Calculated properties

Crystal & Symmetry & Case & Method & Result & measured \\
\hline
ScPb2TaO6 & No. 123 & 16 GPa & GGA-PBEsol & calculated band gap 1.74 eV & - \\
Sr3N2 (strontium nitride) & No. 12 & uniaxial [100] strain of -1.5% & HSE & calculated smallest direct gap 1.706 eV & - \\
Ru3Ni3Ge2Si2 & No. 8 & ε_biax = -0.5% in the (010) plane & GGA-PBEsol & volume 13.5 Å³ per atom & - \\
HfZrNbN2 & R3m & - & r²SCAN & volume 13.5 Å³ per atom & - \\
Mo2As3 & No. 12 & uniaxial [001] strain of +2% & vdW-DF-cx & density of states within about 0.2 eV of the Fermi level 0.413 states/eV per atom & - \\
Ir7In & No. 225 & - & LDA & volume 14.4 Å³ per atom & - \\
InAl3Se4 & No. 186 & - & r2SCAN+D3(BJ) & density 4.098 g/cm³; mean distance to the nearest neighbour 2.495 Å; lattice constant a 3.803 Å; lattice constant c 33.11 Å; mean distance from the Se site to its 3 nearest neighbours 2.495 Å & - \\
C6H16ClN & No. 159 & 1.5 GPa & r2SCAN+D3(BJ) & lattice constant a 7.942 Å; lattice constant c 6.689 Å; density 1.251 g/cm³; mean distance to the nearest neighbour 1.123 Å; shortest distance from Cl to its first shell of neighbours 1.976 Å; longest distance from Cl to its first shell of neighbours 1.976 Å & C6H16ClN (P31c) at ambient pressure: a = 8.254, c = 6.996 Å (120 K, diffraction) \\
Ti2ReSe2Te4 & No. 156 & - & r2SCAN+rVV10 & volume 25.7 Å³ per atom & - \\
ZrNbCAs & No. 164 & - & r²SCAN & volume 15.3 Å³ per atom & - \\
InGaAl4Se6 & No. 8 & [010], [001] shear strain component = +3.38% & rev-vdW-DF2 & energy relative to the unstrained cell 0.667 meV/atom; shear stress 0.245 GPa & - \\
K2CuAgHf2Te6 & No. 38 & - & HSE & calculated band gap 0.39 eV & - \\
WV4 & No. 87 & - & PBEsol+DMFT & largest lasting moment of a d shell in the paramagnet 0.283 μB; largest instantaneous moment of a d shell 1.889 μB; mass enhancement of the quasiparticles 1.278 & - \\
NbCo2Pt & No. 123 & - & r²SCAN & density 12.78 g/cm³; mean distance to the nearest neighbour 2.632 Å; lattice constant a 3.810 Å; lattice constant c 3.632 Å; mean distance from the Nb site to its 12 nearest neighbours 2.653 Å & - \\
HfRh3B & Pm-3m & - & GGA-PBEsol & shear modulus (Hill average) 114.2 GPa; Young's modulus (Hill average) 296.9 GPa; elastic constant C11 448.9 GPa; elastic constant C12 148.1 GPa; elastic constant C44 94.80 GPa; Poisson's ratio (Hill average) 0.301 & - \\
Os2CoGe & F-43m & - & PBEsol+SOC & calculated band gap 0.00 eV & - \\